{"formula": "ZnTa2O6", "sg": "C2/m", "xc": "DFT-PBEsol", "a [Å]": 9.824, "lattice parameter b [Å]": 3.778, "c-axis lattice parameter [Å]": 6.500, "crystallographic density D_x [g cm⁻³]": 7.917, "mean nearest-neighbor separation [Å]": 1.879, "lattice parameter β (conventional cell) [deg]": 114.5}
{"formula": "w-BN", "sg": "P63mc", "xc": "DFT-PBEsol", "a [Å]": 2.542, "c-axis lattice parameter [Å]": 4.205, "crystallographic density D_x [g cm⁻³]": 3.501, "mean nearest-neighbor separation [Å]": 1.560, "minimum pair distance r_min around B sites [Å]": 1.560, "experiment": "a = 2.55 Å (wurtzite, 300 K), density = 3.48 g/cm³ (wurtzite, 300 K)"}
{"formula": "hexagonal WReS4", "sg": "P-6m2", "case": "at a pressure of 3 GPa", "xc": "rev-vdW-DF2", "a [Å]": 3.132, "c-axis lattice parameter [Å]": 11.89, "crystallographic density D_x [g cm⁻³]": 8.193, "mean nearest-neighbor separation [Å]": 2.405, "minimum first-shell coordination distance d_min of W [Å]": 2.407, "distance from tungsten to the furthest atom in its first coordination sphere [Å]": 2.407}
{"formula": "hexagonal Cu4InBi", "sg": "P-6m2", "xc": "DFT-r2SCAN", "a [Å]": 4.516, "c-axis lattice parameter [Å]": 5.662, "crystallographic density D_x [g cm⁻³]": 9.598, "mean nearest-neighbor separation [Å]": 2.554, "minimum first-shell coordination distance d_min of In [Å]": 2.607, "distance from indium to the furthest atom in its first coordination sphere [Å]": 2.880}
{"formula": "monoclinic Li4HfCO6", "sg": "C2", "case": "at a pressure of 16 GPa", "xc": "DFT-r2SCAN", "remark": "doubtful", "a [Å]": 9.033}
{"formula": "tetragonal ordered Hf0.25Zr0.75O2", "sg": "P-4m2", "xc": "DFT-PBEsol", "a [Å]": 3.578, "c-axis lattice parameter [Å]": 10.33, "crystallographic density D_x [g cm⁻³]": 7.285, "mean nearest-neighbor separation [Å]": 2.072, "minimum first-shell coordination distance d_min of Hf [Å]": 2.064, "distance from hafnium to the furthest atom in its first coordination sphere [Å]": 2.064}
{"formula": "orthorhombic ordered Ta0.5Nb0.5As", "sg": "Imm2", "case": "(001) biaxial strain, ε = +0.5%", "xc": "DFT-r2SCAN", "a [Å]": 3.459, "lattice parameter b [Å]": 3.473, "c-axis lattice parameter [Å]": 11.71, "crystallographic density D_x [g cm⁻³]": 10.01, "mean nearest-neighbor separation [Å]": 2.620, "minimum first-shell coordination distance d_min of Nb [Å]": 2.621}
{"formula": "orthorhombic MgCdZn2S4", "sg": "Amm2", "xc": "DFT-r2SCAN", "a [Å]": 3.925, "lattice parameter b [Å]": 7.848, "c-axis lattice parameter [Å]": 11.26, "crystallographic density D_x [g cm⁻³]": 3.788, "mean nearest-neighbor separation [Å]": 2.382, "minimum first-shell coordination distance d_min of Cd [Å]": 2.515}
{"formula": "trigonal GeBiSb3Te7", "sg": "P3m1", "case": "ε_[1-100] = -2.4%, uniaxial", "xc": "rev-vdW-DF2", "a [Å]": 4.256, "c-axis lattice parameter [Å]": 23.91, "crystallographic density D_x [g cm⁻³]": 6.721, "mean nearest-neighbor separation [Å]": 3.022, "minimum first-shell coordination distance d_min of Sb [Å]": 3.005, "distance from antimony to the furthest atom in its first coordination sphere [Å]": 3.194}
{"formula": "tetragonal PtNi3Al4", "sg": "P4/mmm", "xc": "DFT-PBE", "a [Å]": 2.913, "c-axis lattice parameter [Å]": 12.04, "crystallographic density D_x [g cm⁻³]": 7.787, "mean nearest-neighbor separation [Å]": 2.532, "minimum first-shell coordination distance d_min of Pt [Å]": 2.673, "distance from platinum to the furthest atom in its first coordination sphere [Å]": 3.139}
{"formula": "monoclinic ordered Hf0.5Zr0.5O2", "sg": "Pc", "case": "ε_[001] = -1.6%, uniaxial", "xc": "DFT-PBEsol", "a [Å]": 5.073, "lattice parameter b [Å]": 5.061, "c-axis lattice parameter [Å]": 5.156, "crystallographic density D_x [g cm⁻³]": 8.372, "mean nearest-neighbor separation [Å]": 2.065, "minimum first-shell coordination distance d_min of O [Å]": 2.034}
{"formula": "tetragonal Sn3SeTe2", "sg": "I4/mmm", "xc": "DFT-PBEsol", "a [Å]": 4.375, "c-axis lattice parameter [Å]": 18.52, "crystallographic density D_x [g cm⁻³]": 6.465, "mean nearest-neighbor separation [Å]": 3.028, "minimum first-shell coordination distance d_min of Se [Å]": 2.960, "distance from selenium to the furthest atom in its first coordination sphere [Å]": 3.094}
{"formula": "tetragonal Ba4Ca3Mg13Ni4", "sg": "P4/m", "xc": "DFT-PBE", "a [Å]": 11.81, "c-axis lattice parameter [Å]": 4.883}
{"formula": "orthorhombic ordered W0.75Mo0.25O3", "sg": "Pmm2", "case": "ε_[010] = +2.4%, uniaxial", "xc": "DFT-PBE", "a [Å]": 5.285, "lattice parameter b [Å]": 10.96, "c-axis lattice parameter [Å]": 3.993, "crystallographic density D_x [g cm⁻³]": 6.028, "mean nearest-neighbor separation [Å]": 1.838, "minimum first-shell coordination distance d_min of O [Å]": 1.720}
{"formula": "hcp lanthanum", "case": "(0001) biaxial strain, ε = +2%", "xc": "DFT (LDA)", "a [Å]": 3.637, "c-axis lattice parameter [Å]": 5.804, "crystallographic density D_x [g cm⁻³]": 6.937, "mean nearest-neighbor separation [Å]": 3.582, "minimum first-shell coordination distance d_min of La [Å]": 3.582, "distance from lanthanum to the furthest atom in its first coordination sphere [Å]": 3.637, "experiment": "unstrained La (α, P63/mmc): density = 6.19 g/cm³"}
{"formula": "beta-InGaO3", "xc": "DFT-PBEsol", "a [Å]": 13.00, "lattice parameter b [Å]": 3.233, "c-axis lattice parameter [Å]": 6.016, "crystallographic density D_x [g cm⁻³]": 6.242, "mean nearest-neighbor separation [Å]": 1.902, "lattice parameter β (conventional cell) [deg]": 101.8}
{"formula": "K2PtCl6-type Rb2WCl6", "xc": "DFT-PBEsol", "a [Å]": 9.816, "crystallographic density D_x [g cm⁻³]": 3.986, "mean nearest-neighbor separation [Å]": 2.607, "minimum first-shell coordination distance d_min of Cl [Å]": 2.360, "distance from chlorine to the furthest atom in its first coordination sphere [Å]": 2.360, "experiment": "a = 9.957 Å (293 K, diffraction)"}
{"formula": "hexagonal GdCu5", "xc": "DFT-PBEsol", "a [Å]": 4.987, "c-axis lattice parameter [Å]": 4.023, "crystallographic density D_x [g cm⁻³]": 9.101, "mean nearest-neighbor separation [Å]": 2.541, "minimum first-shell coordination distance d_min of Gd [Å]": 2.879, "distance from gadolinium to the furthest atom in its first coordination sphere [Å]": 3.204, "experiment": "a = 5.036, c = 4.102 Å (diffraction)"}
{"formula": "monoclinic EuGaO3", "sg": "C2/m", "xc": "DFT-PBEsol", "a [Å]": 12.90, "lattice parameter b [Å]": 3.667, "c-axis lattice parameter [Å]": 5.814, "crystallographic density D_x [g cm⁻³]": 6.521, "mean nearest-neighbor separation [Å]": 1.975, "lattice parameter β (conventional cell) [deg]": 93.07}
{"formula": "trigonal CoNiCu", "sg": "P3m1", "xc": "DFT-PBEsol", "a [Å]": 2.462, "c-axis lattice parameter [Å]": 6.100, "crystallographic density D_x [g cm⁻³]": 9.394, "mean nearest-neighbor separation [Å]": 2.434}
{"formula": "orthorhombic HfWTi2O8", "sg": "C222", "case": "(001) biaxial strain, ε = +2%", "xc": "DFT-PBEsol", "a [Å]": 5.629, "lattice parameter b [Å]": 9.937, "c-axis lattice parameter [Å]": 5.378, "crystallographic density D_x [g cm⁻³]": 6.470, "mean nearest-neighbor separation [Å]": 1.967, "minimum first-shell coordination distance d_min of Ti [Å]": 1.957}
{"formula": "cubic perovskite PbMoO3", "case": "at a pressure of 2 GPa", "xc": "DFT-PBEsol", "a [Å]": 3.962, "crystallographic density D_x [g cm⁻³]": 9.374, "mean nearest-neighbor separation [Å]": 2.145, "minimum first-shell coordination distance d_min of O [Å]": 1.981, "distance from oxygen to the furthest atom in its first coordination sphere [Å]": 1.981, "dilatation ΔV/V [%]": -0.938, "experiment": "PbMoO3 (Pm-3m) at ambient pressure: a = 3.999 Å (neutron powder diffraction at room temperature)"}
{"formula": "hexagonal Ba4OBr6", "sg": "P63mc", "xc": "DFT-PBE", "a [Å]": 10.51, "c-axis lattice parameter [Å]": 8.077, "crystallographic density D_x [g cm⁻³]": 4.490, "mean nearest-neighbor separation [Å]": 2.995, "minimum first-shell coordination distance d_min of O [Å]": 2.567, "distance from oxygen to the furthest atom in its first coordination sphere [Å]": 2.570, "experiment": "a = 10.301 Å (single crystal, 173 K, single-crystal X-ray diffraction)"}
{"formula": "trigonal Au5Ag6In3", "sg": "P3m1", "xc": "DFT-PBEsol", "a [Å]": 2.990, "c-axis lattice parameter [Å]": 32.52, "crystallographic density D_x [g cm⁻³]": 13.03, "mean nearest-neighbor separation [Å]": 2.876, "minimum first-shell coordination distance d_min of Ag [Å]": 2.840, "distance from silver to the furthest atom in its first coordination sphere [Å]": 2.990}
{"formula": "monoclinic SnMoS4", "sg": "Cm", "case": "(100) biaxial strain, ε = -3%", "xc": "PBE+D3(BJ)", "a [Å]": 11.79, "lattice parameter b [Å]": 3.253, "c-axis lattice parameter [Å]": 6.054, "crystallographic density D_x [g cm⁻³]": 4.985, "mean nearest-neighbor separation [Å]": 2.435, "minimum first-shell coordination distance d_min of S [Å]": 2.396}
{"formula": "orthorhombic TiRu3Al6", "sg": "Amm2", "case": "at a pressure of 20 GPa", "xc": "DFT-r2SCAN", "a [Å]": 4.228, "lattice parameter b [Å]": 4.226, "c-axis lattice parameter [Å]": 14.32, "crystallographic density D_x [g cm⁻³]": 6.656, "mean nearest-neighbor separation [Å]": 2.499, "minimum first-shell coordination distance d_min of Al [Å]": 2.451}
{"formula": "orthorhombic Er3V9Pd2", "sg": "Immm", "xc": "DFT-PBE", "a [Å]": 4.437, "lattice parameter b [Å]": 8.974, "c-axis lattice parameter [Å]": 12.34}
{"formula": "monoclinic As4N3F3", "sg": "C2/m", "xc": "DFT-PBEsol", "remark": "doubtful", "a [Å]": 12.43}
{"formula": "SnGeSi10", "sg": "Cm", "case": "+1.2% biaxial strain in the (001) plane", "xc": "DFT-PBEsol", "a [Å]": 17.30, "lattice parameter b [Å]": 3.963, "c-axis lattice parameter [Å]": 7.798, "crystallographic density D_x [g cm⁻³]": 3.016, "mean nearest-neighbor separation [Å]": 2.387, "minimum first-shell coordination distance d_min of Si [Å]": 2.347}
{"formula": "Pr2FeB2", "sg": "Pnma", "xc": "DFT-PBE", "a [Å]": 6.493, "lattice parameter b [Å]": 5.424, "c-axis lattice parameter [Å]": 10.76}
{"formula": "orthorhombic CaSn", "sg": "Cmcm", "case": "ε_[001] = +1%, uniaxial", "xc": "DFT-PBE", "a [Å]": 4.803, "lattice parameter b [Å]": 11.58, "c-axis lattice parameter [Å]": 4.435, "crystallographic density D_x [g cm⁻³]": 4.276, "mean nearest-neighbor separation [Å]": 3.112, "minimum first-shell coordination distance d_min of Ca [Å]": 3.260, "experiment": "CaSn (base-centered orthorhombic Cmcm): a = 4.81, b = 11.54, c = 4.35 Å (single crystal, single-crystal X-ray diffraction, on the paper's own axes)"}
{"formula": "cubic Cu3AgI4", "sg": "P-43m", "xc": "DFT-r2SCAN", "a [Å]": 6.154, "crystallographic density D_x [g cm⁻³]": 5.742, "mean nearest-neighbor separation [Å]": 2.645}